First-principles data

crystal & space group & system & functional & remark & result & lab value \\
\hline
orthorhombic MnCrTe$_{2}$ & Imm2, No. 44 & - & DFT-PBE & - & cell parameter a 4.198 Å; cell length b 12.11 Å; c lattice constant 7.256 Å; crystal density 6.520 g/cm³; mean NN distance 2.822 Å & - \\
zinc blende silver monochloride & - & - & DFT (LDA) & - & Voigt–Reuss–Hill shear modulus 1.32 GPa; VRH-averaged elastic modulus E 3.91 GPa; elastic constant C$_{11}$ 49.69 GPa; elastic constant C$_{12}$ 48.48 GPa; elastic constant C$_{44}$ 2.20 GPa & AgCl (Fm-3m): Young's modulus 20 GPa; AgCl (face centered cubic, Fm-3m): shear modulus 7.099 GPa \\
tetragonal Si$_{3}$Sn & P$\bar{4}$m2, No. 115 & +1.6% biaxial strain in the (001) plane & GFN1-xTB (tight binding) & without LO-TO splitting & highest-frequency Γ mode without LO–TO splitting 442 cm⁻¹ & - \\
RbAgI2 & P-3m1 & - & PET-OMat-S (machine-learned potential) & - & enthalpy of formation -0.89 eV per atom & - \\
CoNiO4 & - & sheet & rVV10+U & - & computed band gap 1.56 eV & - \\
tetragonal TiBaGe & P4/nmm, No. 129 & -0.8% biaxial strain in the (001) plane & DFT-PBE & - & volume 32.0 Å^3/atom & - \\
Cs3SbAsBr9 & P3m1 & on the lattice of Cs3SbAsI9 & DFT-PBE & - & mean NN distance 2.964 Å; mean first-shell distance ⟨R⟩ for the Br site 2.828 Å & - \\
rhombohedral CdCaLi$_{4}$Ge$_{2}$ & R$\bar{3}$m, No. 166 & -1% biaxial strain in the (0001) plane & SevenNet-0 (machine-learned potential) & - & volume 17.7 Å^3/atom & - \\
rhombohedral AlInN$_{2}$ & R3m, No. 160 & -0.8% uniaxial strain along [0001] & PBE+D3 & - & volume 13.1 Å^3/atom & - \\
P-aurous bromide & - & -2% uniaxial strain along [100] & PBE+D3(BJ) & - & c lattice constant 12.41 Å; crystal density 8.455 g/cm³; mean NN distance 2.487 Å; d$_{min}$(Br–first shell) 2.487 Å; longest Br–X distance (X = first-shell neighbor) 2.487 Å; ⟨ε$_{⊥}$⟩ 0.834 % & unstrained AuBr (P42/ncm): a = 4.296, c = 12.146 Å (diffraction); unstrained AuBr (tetragonal): density 7.955 g/cm³ \\
orthorhombic Ti$_{3}$NbSi$_{2}$Ge$_{2}$ & Pmmm, No. 47 & +1.5% uniaxial strain along [010] & DFT-PBEsol & doubtful: the k-mesh, or the interpolation on it, may be too coarse & mean density of states in a window of roughly ±0.2 eV centred on E$_{F}$ 0.617 states/eV per atom & - \\
hexagonal TiSSe & P$\bar{6}$m2, No. 187 & on the lattice of MoSSe & PBE+D3(BJ) & - & mean NN distance 2.461 Å; avg. NN distance at the Ti site (6 neighbors) 2.461 Å & - \\
orthorhombic zinc silicon nitride & Pna2$_{1}$, No. 33 & -1.5% uniaxial strain along [010] & PBE+D3(BJ) & - & CBM effective mass 0.34 m_0 & - \\
tetragonal RuHfSn$_{2}$O$_{6}$ & P4/mmm, No. 123 & - & DFT-PBEsol & - & mean density of states in a window of roughly ±0.2 eV centred on E$_{F}$ 0.375 states/eV per atom; spin polarization near the Fermi level 4.67 %; max. atomic spin moment m$_{s}$ 0.587 Bohr magnetons & - \\
cubic strontium difluoride & - & +0.5% biaxial strain in the (110) plane & DFT-r2SCAN & - & lowest optical phonon frequency at Γ (imaginary shown as negative) 215.2 cm⁻¹; ε$_{∞}$ (isotropic average) 2.155 & SrF2 (Fm-3m): electronic permittivity 2.07 (on a single crystal) \\
tetragonal TlCsFBr & P4mm, No. 99 & - & DFT-PBE & without LO-TO splitting & highest-frequency Γ mode without LO–TO splitting 206 cm⁻¹ & - \\
orthorhombic Sn$_{3}$Ag$_{2}$Au & Fmm2, No. 42 & -3% uniaxial strain along [100], other dimensions held & DFT-PBE & - & mean density of states in a window of roughly ±0.2 eV centred on E$_{F}$ 0.335 states/eV per atom & - \\
La2Cl3I3 & Amm2 & - & PBE+D3(BJ) & - & lowest optical phonon frequency at Γ (imaginary shown as negative) 54.09 cm⁻¹; ε$_{∞}$ (isotropic average) 5.079 & - \\
cubic Zr$_{2}$SrBaO$_{6}$ & Fm$\bar{3}$m, No. 225 & on the lattice of BaSrTi2O6 & optB86b-vdW+U & - & computed E$_{g}$ (direct) 3.515 eV & - \\
hexagonal AlGaSc$_{2}$O$_{6}$ & P$\bar{6}$m2, No. 187 & +1.5% biaxial strain in the (10-10) plane & DFT-PBEsol & - & volume 10.8 Å^3/atom & - \\
Al2O3 & R-3 & +2% uniaxial strain along [0001], other dimensions held & DFT-PBEsol & doubtful & refractive index difference n$_{e}$ − n$_{o}$ -0.034 & unstrained Al2O3 (sapphire, R-3c): size of the birefringence 0.008 (single crystal, at 1053 nm) \\
GaAlN2 & P4/mmm & - & DFT-r2SCAN & - & computed E$_{g}$ (direct) 2.918 eV & - \\
WAs2 & C2/m & - & DFT-PBE & - & volume 17.3 Å^3/atom & - \\
tetragonal Ruddlesden-Popper Sr3Hf2O7 & I4/mmm & - & DFT-PBEsol & - & computed band gap 3.60 eV & - \\